First-principles data

With GGA-PBEsol, we obtain for O8Si3Ti [Immm, no. 71] an atomic volume of 9 Å^3/atom.
Calculations on Ir2GeSi2 [I4/mmm] with r²SCAN yield an atomic volume of 16 Å^3/atom.
With revTPSS, we obtain for protactinium nitride (PaN) [P63/mmc, no. 194] an atomic volume of 15 Å^3/atom.
With GGA-PBE, we obtain for GeNi2Ti [Pmmn, no. 59] an atomic volume of 13 Å^3/atom.
With SCAN, we obtain for cubic BiRb3 (-0.75% [111] uniaxial strain) an atomic volume of 45 Å^3/atom.
With PET-OMat-S+D3(BJ) (machine-learned potential), we obtain for α-copper indium diselenide an atomic volume of 24 Å^3/atom. When CuInSe2 (I-42d) is measured, the volume is 24.24 Å³/atom (diffraction).
With r²SCAN, we obtain for LaYPt4Ga4 intermetallic [P4mm, no. 99] (biaxially strained by +1% in the (001) plane) an atomic volume of 19 Å^3/atom.
With GGA-PBE, we obtain for barium phosphide (Ba3P4) [Fdd2, no. 43] an atomic volume of 31 Å^3/atom. Experimentally, it has a volume of 29.74 Å³/atom (diffraction).